Simulation summary

N12-SX run on Mg2SSe in I41/amd, at 2 GPa finished: theoretical energy gap = 3.37 eV
HISS+SOC run on In₃Al₄Sb₇ in R3m, rhombohedral finished: theoretical energy gap = 1.36 eV
revTPSS run on FeSeS in Pmn2₁, orthorhombic finished: theoretical energy gap = 0.74 eV
GW (G0W0 from HSE06) run on ScInGa₂N₄ in I4̄, tetragonal, using the YInGa₂N₄ cell parameters finished: theoretical energy gap = 2.85 eV
HSE12s run on BaMg2Ag2 in I4/mmm finished: theoretical energy gap = 0.00 eV
r2SCAN+rVV10 run on scheelite-type scandium vanadate, (001) in-plane biaxial strain of +0.75% finished: theoretical energy gap = 2.75 eV; vs measured: unstrained ScVO4 (I41/amd): optical gap 3.49 eV (77 K, lowest band of the luminescence excitation spectrum)
DFT-HSE06 run on Sc₂TiPd₃ in P2/m, monoclinic finished: theoretical energy gap = 0.00 eV
HSE12s run on GaB₃N₃P in R3m, rhombohedral finished: theoretical energy gap = 0.73 eV
HISS run on titanium monosulfide in P6₃/mmc, hexagonal, (101̄0) in-plane biaxial strain of -2.4% finished: theoretical energy gap = 0.00 eV
GW (G0W0 from HSE06) run on InGaAl2N4 in C2/m, at 2.5 GPa finished: theoretical energy gap = 3.76 eV
vdW-DF3-opt2 run on CaPbTe2 in P4/mmm, on the lattice of CaSnTe2 finished: theoretical energy gap = 0.96 eV
DFT-HSE06 run on SrAlF₆ in Fm3̄m, cubic, (001) in-plane biaxial strain of +3.6% finished: theoretical energy gap = 0.00 eV
DFT (LDA) run on SrAl₂Te₄ in Cccm, orthorhombic finished: theoretical energy gap = 1.58 eV
DFT-PBEsol run on YScCSe in P3̄m1, trigonal finished: theoretical energy gap = 0.00 eV
HSEsol run on YSc₂InN₄ in Pmmm, orthorhombic finished: theoretical energy gap = 1.62 eV
HSE06+D3(BJ) run on scandium oxybromide in Imma, orthorhombic finished: theoretical energy gap = 4.93 eV
vdW-DF2 run on Cs₃SO₄F in P4̄3m, cubic finished: theoretical energy gap = 4.27 eV
DD-RSH-CAM run on TlRbSe in F4̄3m, cubic finished: theoretical energy gap = 2.28 eV
DFT-r2SCAN run on PdNiGe₂ in Pmc2₁, orthorhombic finished: theoretical energy gap = 0.00 eV
DFT-HSE06 run on ScAuS₂ in P3m1, trigonal finished: theoretical energy gap = 2.26 eV
PBEsol+DMFT run on Fe4Ag5 in I4/mmm, on the lattice of Fe4Pt5 finished: theoretical energy gap = 0.00 eV
DFT-HSE06 run on Zr₂P₂O in C2/m, monoclinic, biaxially strained by -3% in the (100) plane, cell otherwise fixed finished: theoretical energy gap = 0.00 eV
HSE06+D3(BJ) run on CuGaSTe in P3̄m1, trigonal finished: theoretical energy gap = 0.00 eV
DD-r2SCANH run on Ga₂GeSe in I4̄2d, tetragonal, under an applied pressure of 4 GPa finished: theoretical energy gap = 1.54 eV
DFT-HSE06 run on Cd2Al3InO8 in R-3m finished: theoretical energy gap = 3.58 eV
MS-PBEl run on BaAl in Pm3̄m, cubic, using the BaMg cell parameters finished: theoretical energy gap = 0.00 eV
DFT-PBEsol run on lithium hexafluorotitanate in P3̄1m, trigonal, applied [0001]–[11̄00] shear of +3.38% finished: theoretical energy gap = 4.74 eV
OFR2 run on LaZrCo2Si2 in P-3m1 finished: theoretical energy gap = 0.00 eV
AM05 run on V2Ru3Zn in P4/mmm, -2.4% uniaxial strain along [001], other dimensions held finished: theoretical energy gap = 0.00 eV
BEEF-vdW run on Mg₂PbSiAs₄ in I4̄, tetragonal finished: theoretical energy gap = 0.45 eV
DFT-r2SCAN run on ordered Mg₀.₁₂₅Cd₀.₈₇₅S in P3m1, trigonal finished: theoretical energy gap = 1.88 eV
DFT-PBEsol run on Sc2YGaN4 in C2/m finished: theoretical energy gap = 0.49 eV